Calculated properties

Q: What does GGA-PBE give for Nb at the Al position in CsCl-type AlRu (12.5% Nb) (remark: doubtful)?
A: The density of electronic states g(E) within roughly 0.4 eV on either side of the Fermi level is 0.639 states/eV per atom.

Q: What does GGA-PBE give for a (001)-oriented surface of orthorhombic NiSi (Pnma) (8.4 Å film)?
A: The average nearest-neighbor distance is 2.283 Å, the film thickness measured between the outermost atomic centers is 7.142 Å and the shortest nearest-neighbor distance is 2.259 Å.

Q: What does GGA-PBE give for the (100) surface of TiGeO4 (Pmn21) (8.7 Å film)?
A: The CBM depth below vacuum is 4.24 eV.

Q: What does SevenNet-l3i5 (machine-learned potential) give for orthorhombic B2Mo2Ni?
A: The average volume per atom is 10.4 A^3/atom.
When it is measured, the volume is 10.23 Å³/atom (diffraction).

Q: What does GGA-PBEsol give for a neutral Mg monovacancy (site 5 of 6) in Mg6S3SeTe2 (Pmm2) (24-atom cell, from the pure elements)?
A: The E_form is 5.40 eV.

Task: estimate the HSE06 hybrid DFT result for Ga2SSeTe2Tl2 (Pm) (remark: doubtful: it includes the strain energy of another functional's geometry).
Answer: energy of mixing ΔE_mix (reference states: Tl2Ga2SeTe3 and Tl2Ga2SeS3, both in space group Pma2) 9.920 meV/atom

Q: What does PBEsol+D3 give for a (0001)-oriented surface of AsGa (R-3m) (13.3 Å film)?
A: The calculated energy band gap is 0.00 eV.
In experiments on bulk AsGa (zincblende, F-43m), the band gap is 1.42 eV (298 K).

Q: What does SevenNet-0 (machine-learned potential) give for CoCuSi4 (R-3m) (remark: doubtful: it relaxed to a cell whose proportions differ from the given one's by over 8%; without LO-TO splitting)?
A: The ω_max(Γ) is 358 1/cm.

Task: estimate the GGA-PBE result for the (110) surface of TaTiC2 (P4/mmm) (6.6 Å film).
Answer: density of electronic states g(E) within roughly 0.2 eV on either side of the Fermi level 0.255 states/eV per atom

Q: What does WC give for a sheet of GeBiScTe4 (remark: doubtful)?
A: The CBM depth below vacuum is 4.82 eV.

Q: What does GGA-PBEsol give for a (110)-oriented surface of SiTi2Zn (Pmmm) (6.7 Å film)?
A: The work function φ is 4.34 eV.

Q: What does GGA-PBEsol give for a (001)-oriented surface of PdTe2 (Pa-3) (9.8 Å film)?
A: The work function φ is 4.55 eV.